BCuFe (space group Fdd2); PBE; magnetic moment per atom 0.21 μ_B/atom
CuPt-ordered AsIn2Sb; r2SCAN; V/N 31.9 A^3/atom
alpha-NiS (space group P63/mmc); PBEsol; V/N 12.7 A^3/atom [lab value: volume = 13.71 Å³/atom (300 K, diffraction)]
MoS3SeTa (space group P3m1), biaxial ε∥ = +1.6%, (0001) plane; r²SCAN+rVV10; electronic density of states near the Fermi level (within about 0.2 eV) 0.405 states/eV per atom; strain energy 7.768 meV atom⁻¹; average in-plane normal stress (+ tensile, − compressive) 4.009 GPa